Computed values

compound & space group & case & method & volume per atom [Å³ per atom] & expt. \\
\hline
ordered Ta$_{0.5}$Nb$_{0.5}$N & Pmmn & at p = 10 GPa & r²SCAN+rVV10 & 10.4 & - \\
AlTlHfP$_2$ & P$\bar{4}$m2 & - & PBE & 26.4 & - \\
B$_2$NP & R3m & - & MACE-MPA-0 (machine-learned potential) & 9.0 & - \\
ordered Sc$_{0.6}$Ga$_{0.4}$N & I4/mmm & (100)-plane biaxial strain: +2% & PET-MAD-S 1.6 (machine-learned potential) & 10.9 & - \\
Ga$_2$Co$_6$Lu$_3$ & Im$\bar{3}$m & - & PBE & 15.4 & - \\
ordered Cd$_{0.5}$Zn$_{0.5}$Te & Cm & - & MACE-MPA-0 (machine-learned potential) & 33.2 & - \\
hcp Hf & P63/mmc & - & PET-OMAD-S (machine-learned potential) & 21.7 & volume = 22.38 Å³/atom (diffraction) \\
MoReO$_6$ & P4/mmm & -1% axial strain in the [100] direction & PBEsol & 13.2 & - \\
ordered InP$_{0.2}$Sb$_{0.8}$ & R3m & - & PET-OMAD-S (machine-learned potential) & 32.6 & - \\
ordered In$_{0.5}$Ga$_{0.5}$Se$_{0.5}$Te$_{0.5}$ & P$\bar{6}$m2 & +3.6% axial strain in the [11$\bar{2}$0] direction & PBE+D3(BJ) & 30.1 & - \\
ordered Ta$_{0.5}$Nb$_{0.5}$MoC & P3m1 & P3m1 ordered phase, 10% dissimilar pairs & LDA & 12.8 & - \\
AlTiBi$_2$O$_6$ & I4/m & at p = 12 GPa & PBE & 11.2 & - \\
InKTe$_2$ & I4/mcm & - & PET-MAD-S 1.6 (machine-learned potential) & 35.0 & volume = 33.53 Å³/atom (diffraction) \\
MoC & P6$_3$/mmc & - & r2SCAN & 10.5 & - \\
SnCaF$_4$ & P4/nmm & - & PET-MAD-S 1.6+D3(BJ) (machine-learned potential) & 14.5 & - \\
In$_6$NAs$_5$ & P3m1 & - & PBEsol & 25.9 & - \\